Computed values

DFT (PBEsol) predicts that BeZn3O4 (P-4m2) (remark: without LO-TO splitting) has a maximum zone-center phonon frequency (no LO-TO splitting) of 759 cm^-1. r2SCAN meta-GGA predicts that NaF2H (P63/mmc) has a volume per atom of 11.6 Å³/atom. As measured, NaF2H (R-3m) has a volume of 11.98 Å³/atom (diffraction). HSE06 hybrid DFT predicts that CdGe2Br6 (C2/m) has a calculated VBM–CBM gap of 3.29 eV. DFT-LDA predicts that WHf3S8 (P-6m2) has an E_f of -1.32 eV/atom. PBEsol+DMFT predicts that MgPd5 (Cmmm) has a highest long-lived on-site d-electron moment in the paramagnetic (PM) phase of 0.065 μ_B, a maximum equal-time d-shell moment of 0.630 μ_B and a m*/m_band of 1.103. DFT (PBEsol) predicts that CaYPt2 (P4/mmm) (-1.5% uniaxial strain along [001]) (remark: without LO-TO splitting) has a maximum zone-center phonon frequency (no LO-TO splitting) of 244 cm^-1. DFT (PBEsol) predicts that Sc2S2Se (Immm) (uniaxial strain ∥ [001]: +2%, transverse dimensions constant) has a ΔE vs. the undeformed cell of 1.798 meV per atom and a uniaxial stress σ (positive in tension) of 1.468 GPa. DFT-LDA gives MgNi2P2 (Fmmm) a DOS near E_F (about ±0.4 eV) of 0.406 states/eV per atom. r2SCAN meta-GGA predicts that SrPtCuZn (R3m) has a length of lattice vector a of 4.341 Å, a cell length c of 15.77 Å, a volumetric mass density of 7.969 g/cm3, an average distance from each atom to its closest neighbor of 2.640 Å, a shortest Sr–neighbor distance in the first coordination shell of 2.959 Å and a distance from strontium to the furthest atom in its first coordination sphere of 3.712 Å. SCAN predicts that WVGe2Si2 (Cm) (remark: doubtful: it includes the strain energy of another functional's geometry) has an E_f of -0.19 eV/atom. r2SCAN meta-GGA predicts that Sr3Ti2SnO9 (P-3m1) (remark: without LO-TO splitting) has a maximum zone-center phonon frequency (no LO-TO splitting) of 835 cm^-1. MS-B86bl predicts that NbPd (P4/nmm) has a DOS near E_F (about ±0.2 eV) of 0.728 states/eV per atom and a mean Fermi velocity ⟨v_F⟩ of 3.876 10⁵ m/s.